When Mn (I-43m) is measured, the volume is 12.21 Å³/atom (298 K, diffraction). With GGA-PBEsol, we obtain for manganese metal (space group Cmcm) an atomic volume of 10.4 Å^3/atom. With r2SCAN+D3(BJ), we obtain for In6S3Se2Te (space group P3m1) an a-axis lattice constant of 4.000 angstrom and a lattice parameter c of 25.04 angstrom. With N12, we obtain for BiSbSc2 (100) (space group Pbcm) (film thickness 8.3 Å) a density of states within about 0.2 eV of the Fermi energy of 0.284 states/eV per atom. With HSE, we obtain for a neutral Ge-on-Pt antisite (site 2 of 2) in Ba2Pt6SnGe (space group C2/m) (30-atom cell) a density of states within about 0.4 eV of the Fermi energy of 0.324 states/eV per atom. Calculations on AlAsGa2InP3 (space group Pm) with mBEEF yield a calculated band gap of 1.42 eV. With HSE, we obtain for L10 IrNb (101) (film thickness 6.9 Å) (remark: doubtful: it includes the strain energy of another functional's geometry) a specific surface energy of 2.65 J m-2. Calculations on a neutral Ir antisite on the Na site (Ir_Na) in H6IrNaRa (space group F-43m) (36-atom supercell, referenced to the pure elements) with HSE (remark: doubtful: it includes the strain energy of another functional's geometry) yield a formation enthalpy of 6.33 eV. Calculations on the (100) surface of Pb5S3SeTe (space group Imm2) (6.4 Å film) with HSE (remark: doubtful: it includes the strain energy of another functional's geometry) yield a specific surface energy of 0.55 J m-2.